{"formula": "ordered Cd₀.₂Zn₀.₈S", "sg": "R3m", "xc": "PET-OMat-S (machine-learned potential)", "K0 [GPa]": 65}
{"formula": "Ta3Al5", "sg": "P4/mmm", "xc": "PET-OMAD-S (machine-learned potential)", "K0 [GPa]": 138}
{"formula": "cubic perovskite SnTiO₃", "xc": "DFT-LDA", "K0 [GPa]": 205, "measured": "SnTiO3 (R-3): bulk modulus 23 GPa (synchrotron powder diffraction in a diamond anvil cell to 19 GPa)"}
{"formula": "ordered In₀.₅Ga₀.₅S", "sg": "P6̄m2", "xc": "MACE-MPA-0+D3(BJ) (machine-learned potential)", "K0 [GPa]": 32}
{"formula": "Ti4Cu5Ni", "sg": "P4/mmm", "xc": "EAM (force field)", "K0 [GPa]": 115}
{"formula": "RuPdNi₂Si₂Ge₂", "sg": "Pm", "xc": "PET-OMat-S (machine-learned potential)", "K0 [GPa]": 152}
{"formula": "rock-salt gallium nitride", "sg": "Fm3̄m", "xc": "rev-vdW-DF2", "K0 [GPa]": 207, "measured": "bulk modulus 208 GPa (NaCl type, bulk material, high-pressure phase, high-pressure X-ray diffraction)"}
{"formula": "Sn₅Si₇", "sg": "P3m1", "xc": "SevenNet-l3i5 (machine-learned potential)", "K0 [GPa]": 58}
{"formula": "TiVCSi", "sg": "R3m", "xc": "MACE-MPA-0 (machine-learned potential)", "K0 [GPa]": 168}
{"formula": "ordered Ga₀.₅Al₀.₅As₀.₅Sb₀.₅", "sg": "R3m", "xc": "PET-OMAD-S+D3(BJ) (machine-learned potential)", "K0 [GPa]": 62}
{"formula": "ordered Ga₀.₅Al₀.₅P", "sg": "R3m", "xc": "GGA-PBEsol", "K0 [GPa]": 78}
{"formula": "Hf₃TiCN₃", "sg": "I4mm", "xc": "MACE-MPA-0 (machine-learned potential)", "K0 [GPa]": 287}